Simulation summary

SnCd4Se5 (space group I-4, #82) by r2SCAN (remark: without LO-TO splitting) → highest zone-center phonon 180 cm⁻¹
Na4AuIBrCl (space group P2/m, #10), uniaxial strain ε = -0.8% along [001] by r2SCAN (remark: without LO-TO splitting) → highest zone-center phonon 198 cm⁻¹
ordered In0.75Al0.25Sb (space group Pm, #6) by CHGNet 0.3.0 (machine-learned potential) (remark: without LO-TO splitting) → highest zone-center phonon 198 cm⁻¹
Cs2SnCd2Te4 (space group C2/m) by PBEsol (remark: without LO-TO splitting) → highest zone-center phonon 159 cm⁻¹
C15 TaCo2 (space group Fd-3m, #227) by PBEsol (remark: without LO-TO splitting) → highest zone-center phonon 376 cm⁻¹
3R-TaS2, uniaxial strain ε = -2% along [0001] by rVV10 (remark: without LO-TO splitting) → highest zone-center phonon 388 cm⁻¹; vs experiment: unstrained TaS2 (2H, P63/mmc): highest zone-centre phonon = 404 cm⁻¹ (single crystal, 300 K, Raman spectroscopy)
NaBiO2 (space group C2/c) by PBEsol (remark: without LO-TO splitting) → highest zone-center phonon 449 cm⁻¹
Sr2Fe2OS2Cl2 (space group I4/mmm, #139) by MACE-MPA-0 (machine-learned potential) (remark: without LO-TO splitting) → highest zone-center phonon 285 cm⁻¹
MoPdNi4 (space group F-43m, #216) by HSE12 (remark: without LO-TO splitting) → highest zone-center phonon 440 cm⁻¹
Cu2CdSiS2Se2 (space group Fmm2, #42), at 1 gigapascals by SevenNet-l3i5 (machine-learned potential) (remark: without LO-TO splitting) → highest zone-center phonon 450 cm⁻¹
wurtzite-stannite Cu2CdSiSe4, uniaxial strain ε = +2% along [100] by r2SCAN (remark: without LO-TO splitting) → highest zone-center phonon 408 cm⁻¹
ordered In0.8Al0.2Sb (space group R3m, #160) by PBEsol (remark: without LO-TO splitting) → highest zone-center phonon 304 cm⁻¹
In4GeS3 (space group I4/mmm, #139), uniaxial strain ε = +2% along [100] by r2SCAN (remark: without LO-TO splitting) → highest zone-center phonon 216 cm⁻¹
Heusler Co2MnSb, at 1.5 gigapascals by LDA (remark: without LO-TO splitting) → highest zone-center phonon 248 cm⁻¹
BaGa2SiN4 (space group I-42m, #121) by PET-MAD-S 1.6 (machine-learned potential) (remark: without LO-TO splitting) → highest zone-center phonon 806 cm⁻¹
β-Si3N4, +3.38% shear, axes [0001] and [11-20] by GFN1-xTB (tight binding) (remark: without LO-TO splitting) → highest zone-center phonon 849 cm⁻¹; vs experiment: unstrained Si3N4 (beta, P63/m): highest zone-centre phonon = 1045 cm⁻¹ (ceramic, 300 K, micro-Raman)
Cu8Al (space group I4/mmm) by r2SCAN (remark: without LO-TO splitting) → highest zone-center phonon 303 cm⁻¹
Cd2Ge2BiAs3 (space group C2, #5) by r2SCAN (remark: without LO-TO splitting) → highest zone-center phonon 251 cm⁻¹
B4N2PAs (space group P3m1, #156), at 12 gigapascals by HSE06 (remark: without LO-TO splitting) → highest zone-center phonon 1092 cm⁻¹
ScTiMn4 (space group F-43m, #216), -3% (111) biaxial strain by PBEsol (remark: without LO-TO splitting) → highest zone-center phonon 396 cm⁻¹
HfSSe (space group P3m1, #156), +1% (0001) biaxial strain by r2SCAN+D3(BJ) (remark: without LO-TO splitting) → highest zone-center phonon 316 cm⁻¹
VCr3B2 (space group Fmm2, #42) by r2SCAN (remark: without LO-TO splitting) → highest zone-center phonon 686 cm⁻¹
ScZr2N3 (space group Immm, #71) by PET-MAD-S 1.6 (machine-learned potential) (remark: without LO-TO splitting) → highest zone-center phonon 507 cm⁻¹
CaCo2SiGa (space group I4mm), on the lattice of CaCo2SiSb by r2SCAN (remark: without LO-TO splitting) → highest zone-center phonon 395 cm⁻¹
ordered W0.25Mo0.75S0.25Se1.75 (space group P3m1, #156) by GFN1-xTB (tight binding) (remark: doubtful: it relaxed to a cell whose proportions differ from the given one's by over 8%; without LO-TO splitting) → highest zone-center phonon 362 cm⁻¹
CsCl-type FeSi, +2% (110) biaxial strain, out-of-plane dimension fixed by CHGNet 0.3.0 (machine-learned potential) (remark: without LO-TO splitting) → highest zone-center phonon 85 cm⁻¹; vs experiment: unstrained FeSi (cubic B20, P213): highest zone-centre phonon = 454 cm⁻¹ (single crystal, 4 K, far-infrared reflectivity)
TiMoRu (space group P4/nmm) by HSE06 (remark: without LO-TO splitting) → highest zone-center phonon 324 cm⁻¹
MgCoGa (space group I4mm) by PBEsol (remark: without LO-TO splitting) → highest zone-center phonon 303 cm⁻¹
TiGaSi (space group Cmcm, #63), uniaxial strain ε = +1.6% along [010] by HSE06 (remark: without LO-TO splitting) → highest zone-center phonon 401 cm⁻¹
Pb3SnSe3Te (space group R3m, #160) by GFN1-xTB (tight binding) (remark: without LO-TO splitting) → highest zone-center phonon 198 cm⁻¹
cubic SrCl2 by rev-vdW-DF2 (remark: without LO-TO splitting) → highest zone-center phonon 185 cm⁻¹
InTlBi2 (space group I-42d, #122) by r2SCAN (remark: without LO-TO splitting) → highest zone-center phonon 139 cm⁻¹